wurtzite aluminum antimonide [No. 186]
functional: r2SCAN+rVV10
ΔHf: -0.23 eV per atom
observed: AlSb (F-43m): formation enthalpy -0.26092 eV/atom (298 K)

Ta₄ReSb₁₁O₃₂ [No. 1], NM calculation
functional: r2SCAN meta-GGA
ΔHf: -1.95 eV per atom

MgAl₂ZrN₄ [No. 166]
functional: r2SCAN meta-GGA
ΔHf: -1.44 eV per atom

PbCdTeO₆ [No. 149]
functional: r2SCAN meta-GGA
ΔHf: -1.10 eV per atom

HgGa₂SnAsP₃ [No. 8]
functional: r2SCAN+rVV10
ΔHf: -0.23 eV per atom

ytterbium trialuminide (YbAl₃) [No. 194]
functional: r2SCAN meta-GGA
ΔHf: -0.38 eV per atom
observed: YbAl3 (Pm-3m): formation enthalpy -130 kJ/mol (give or take 0.021, by direct calorimetry)

RhSb [Pnma]
functional: r2SCAN meta-GGA
ΔHf: -0.52 eV per atom

RbKAgSeCl [No. 129]
functional: r2SCAN+rVV10
ΔHf: -1.35 eV per atom

Na₃ScCl₆ [No. 1]
functional: r2SCAN+rVV10
ΔHf: -2.27 eV per atom

SrCdGe [No. 62]
functional: r2SCAN+rVV10
ΔHf: -0.58 eV per atom

K2Sr8Te9 [P2/m]
functional: vdW-DF-cx
ΔHf: -1.61 eV per atom

K₂InIO₆ [No. 225]
functional: r2SCAN meta-GGA
ΔHf: -1.26 eV per atom

GeN [No. 156]
functional: r2SCAN meta-GGA
ΔHf: 0.05 eV per atom

Mg₃HfBe₂B₂₆ [No. 2]
functional: r2SCAN+rVV10
ΔHf: -0.15 eV per atom

Al₂₃O₇ [No. 156]
functional: r2SCAN+rVV10
ΔHf: -1.23 eV per atom

Ru2TaSn [I4/mmm]
functional: r2SCAN meta-GGA
ΔHf: -0.35 eV per atom

tantalum disulfide (TaS₂) [No. 40]
functional: r2SCAN+rVV10
ΔHf: -1.20 eV per atom
observed: TaS2 (hexagonal): formation enthalpy -354 kJ/mol (298 K)

lithium gallate (LiGaO₂) [No. 164]
functional: r2SCAN+rVV10
ΔHf: -1.98 eV per atom

polonium dioxide (PoO₂) [No. 225]
functional: r2SCAN+rVV10
ΔHf: -1.10 eV per atom
observed: formation enthalpy -0.867 eV/atom (298 K)

Be₂TeSe [No. 33]
functional: r2SCAN+rVV10
ΔHf: -0.67 eV per atom

Ca₄Th₃Sn₂As₈ [No. 166]
functional: r2SCAN+rVV10
ΔHf: -1.31 eV per atom

(NH4)2CsAgZn4F12 [Pm]
functional: r2SCAN meta-GGA
ΔHf: -1.81 eV per atom

Mo₆Zn₃GaN₂ [No. 155]
functional: r2SCAN meta-GGA
ΔHf: -0.21 eV per atom

NaAgGeF₆ [No. 14]
functional: HSE06 hybrid DFT
ΔHf: -2.40 eV per atom

Y₂Pt₅Ga₄ [No. 164]
functional: MS2
ΔHf: -0.91 eV per atom

Re₃Al₂Si₄ [No. 12]
functional: DFT (PBEsol)
ΔHf: -0.44 eV per atom

Be2C [Fm-3m]
functional: r2SCAN+rVV10
ΔHf: -0.28 eV per atom
observed: formation enthalpy -117.2 kJ/mol (298 K)

LiVO₃·H₂O [No. 11]
functional: r2SCAN+rVV10
ΔHf: -1.99 eV per atom

Ca₂CrTiO₆ [No. 14]
functional: r2SCAN+U
ΔHf: -3.05 eV per atom

Mn6Sn2C3 [P42/m]
functional: r2SCAN meta-GGA
ΔHf: 0.00 eV per atom

Cu₄Te₂BrCl [No. 121]
functional: r2SCAN meta-GGA
ΔHf: -0.26 eV per atom

Ca₂ErTaO₆ [No. 146]
functional: r2SCAN meta-GGA
ΔHf: -3.49 eV per atom